DFT results

Experiment gives Mo3Fe2O8 (P63mc) an ordered moment of 4.6 μB (for Fe, 4.2 K, neutron powder diffraction). Within HSEsol, kamiokite (Mo3Fe2O8) is found to have a spin moment of iron of 3.43 Bohr magnetons and a spin moment of molybdenum of 0.01 Bohr magnetons. Experimentally, AlMnCu2 (Fm-3m) has a volume of 13.17 Å³/atom (diffraction). AlMnCu2 Heusler alloy (space group Fm-3m) was studied in optB86b-vdW, where its volume per atom equals 12.8 Å3/atom.